Calculated properties

[DFT (r2SCAN)] trigonal Li2MnN2 (space group #164): maximum local magnetic moment = 2.59 μ_B, magnetisation μ0M = 0.00 T, FM stabilisation energy against the most favourable competing order = -8 meV per magnetic atom
[DFT (r2SCAN)] orthorhombic perovskite CaVO3: maximum local magnetic moment = 0.81 μ_B, magnetisation μ0M = 0.22 T
[DFT (r2SCAN)] orthorhombic LaCoIn4 (space group #63): maximum local magnetic moment = 1.09 μ_B, magnetisation μ0M = 0.00 T, modulus of the electron spin polarization P(EF) = 0.00 %, FM stabilisation energy against the most favourable competing order = -22 meV per magnetic atom
[DFT (r2SCAN)] trigonal Al35ZrN36 (space group #156) (remark: the magnetic order is undecided): maximum local magnetic moment = 0.27 μ_B, magnetisation μ0M = 0.02 T
[DFT (r2SCAN)] cubic Co2HfAl (space group #225): maximum local magnetic moment = 1.17 μ_B, magnetisation μ0M = 0.00 T, modulus of the electron spin polarization P(EF) = 0.00 %, FM stabilisation energy against the most favourable competing order = -37 meV per magnetic atom [experimental value: saturation moment per atom = 0.205 μB]
[DFT (r2SCAN)] orthorhombic GdRhIn2 (space group #63): maximum local magnetic moment = 7.11 μ_B, magnetisation μ0M = 0.99 T, modulus of the electron spin polarization P(EF) = 15 %, FM stabilisation energy against the most favourable competing order = 13 meV per magnetic atom
[DFT (r2SCAN)] orthorhombic Np2Ni3Si5 (space group #72): maximum local magnetic moment = 3.50 μ_B, magnetisation μ0M = 0.00 T, modulus of the electron spin polarization P(EF) = 0.00 %, FM stabilisation energy against the most favourable competing order = -5 meV per magnetic atom
[DFT (PBEsol)] tetragonal Sc4Mg3 (space group #139) (remark: the magnetic order is undecided): maximum local magnetic moment = 0.23 μ_B, magnetisation μ0M = 0.10 T, modulus of the electron spin polarization P(EF) = 22 %, FM stabilisation energy against the most favourable competing order = 1 meV per magnetic atom